Computed values

## alpha-lithium zinc orthophosphate
HSE06+D3 results
formation energy: -2.3 eV/atom

## B2 IrAl (Pm-3m, no. 221)
revPBE+D3 results
formation energy: -1.0 eV/atom
experiment: formation enthalpy = -185.5 kJ/mol, or -0.9613 eV/atom (powder, direct synthesis calorimetry)

## o-Ni4B3
BEEF-vdW results
formation energy: -0.2 eV/atom
experiment: formation enthalpy = -179.1 kJ/mol (orthorhombic, 298 K)

## C15 CsBi2
DFT-PBEsol results
formation energy: -0.3 eV/atom

## dicobalt boride (Co2B) (I4/mcm, no. 140)
BEEF-vdW, with its ensemble's spread results
formation energy: -0.2 eV/atom

## zircon-type scandium(III) phosphate (I4_1/amd, no. 141)
r²SCAN+D3 results
formation energy: -3.2 eV/atom

## otavite (cadmium(II) carbonate)
vdW-DF3-opt2 results
formation energy: -1.5 eV/atom
experiment: formation enthalpy = -750.6 kJ/mol (otavite, 298 K)

## Heusler Co2TiGa
RPBE results
formation energy: -0.5 eV/atom
experiment: formation enthalpy = -217 kJ/mol, or -0.562 eV per atom (give or take 0.027, at 298 K, by direct synthesis calorimetry)

## AgCd2GaS4 (Pmn21)
vdW-DF-cx results
formation energy: -0.6 eV/atom

## Cu2 Sc1 (I4/mmm, no. 139)
BEEF-vdW, with its ensemble's spread results
formation energy: -0.3 eV/atom

## B2 ScAg
BEEF-vdW results
formation energy: -0.2 eV/atom
experiment: formation enthalpy = -52.5 kJ/mol

## almandine (Fe3Al2Si3O12)
MS2 results
formation energy: -2.4 eV/atom
experiment: formation enthalpy = -5264.7 kJ/mol (almandine, 298 K)

## chalcopyrite TlCuSe2
PBE0 results
formation energy: -0.3 eV/atom
experiment: formation enthalpy = -97.2 kJ/mol (298 K, EMF)

## Cs2 Ge3 Mg1 Se8 (P2_12_12_1, no. 19)
revPBE results
remark: it relaxed far from the starting structure
formation energy: -0.7 eV/atom

## CsTa3O6(SeO3)2 (P-3m1)
HSE06, corrected for spin-orbit coupling results
formation energy: -2.2 eV/atom

## Li2GeO3 (Cmc21)
DFT (LDA) results
formation energy: -2.2 eV/atom

## rock-salt sodium fluoride
r²SCAN0 results
formation energy: -3.0 eV/atom
experiment: formation enthalpy = -576.5 kJ/mol (rocksalt, 298 K)

## rock-salt lead monotelluride (Fm-3m, no. 225)
r²SCANh results
formation energy: -0.5 eV/atom
experiment: formation enthalpy = -16.4 kcal/mol (298 K)

## YbCd6 (I23)
r²SCAN+D4 results
formation energy: -0.2 eV/atom

## trilithium borate (Li3BO3) (P2_1/c, no. 14)
DFT-r2SCAN results
formation energy: -2.4 eV/atom

## crocoite (lead(II) chromate)
RPBE results
remark: it relaxed far from the starting structure
formation energy: -1.6 eV/atom
experiment: formation enthalpy = -931 kJ/mol (298 K)

## Ba2 O8 V2 Zn1 (P2_1/c, no. 14)
DFT-PBEsol results
formation energy: -2.7 eV/atom

## aluminate sodalite Ca4Al6WO16 (I-43m, no. 217)
SCAN results
formation energy: -3.2 eV/atom

## cubic perovskite thallium manganese trichloride (Pm-3m, no. 221)
r²SCAN+U+rVV10, corrected for spin-orbit coupling results
formation energy: -1.4 eV/atom

## Ba(N3)2 (P21/m)
revPBE results
formation energy: 0.0 eV/atom
experiment: formation enthalpy = -22.2 kJ/mol (298 K)

## dwornikite (NiSO4·H2O)
revTPSS results
formation energy: -1.1 eV/atom

## alpha-ditantalum carbide
DFT-HSE06 results
formation energy: -0.7 eV/atom
experiment: formation enthalpy = -197.6 kJ/mol (α, hexagonal, 298 K)

## rock-salt calcium monosulfide (Fm-3m, no. 225)
DFT (LDA) results
formation energy: -2.3 eV/atom
experiment: formation enthalpy = -482 kJ/mol, or -2.5 eV/atom (cubic)

## cubic Laves phase GdAl2
PBE+D3 results
formation energy: -0.6 eV/atom

## rhombohedral caesium germanium bromide (R3m, no. 160)
MS2 results
formation energy: -1.1 eV/atom

## rock-salt LaP (Fm-3m)
DFT (LDA) results
formation energy: -1.6 eV/atom
experiment: formation enthalpy = -72.2 kcal/mol, or -1.57 eV/atom (NaCl type)

## Lu1 Pd3 (Pm-3m, no. 221)
r²SCAN+D3 results
formation energy: -0.9 eV/atom